Experiment gives GeTe (R3m) a formation enthalpy of -49.5 kJ/mol, or -0.2565 eV/atom (powder, 298 K).
Q: What does DFT (LDA) give for orthorhombic germanium telluride (remark: doubtful)?
A: The ΔH_f is -0.09 eV/atom.

Q: What does PBE+D3(BJ) give for Al2B2N3P (space group P3m1)?
A: The ΔH_f is -0.36 eV/atom.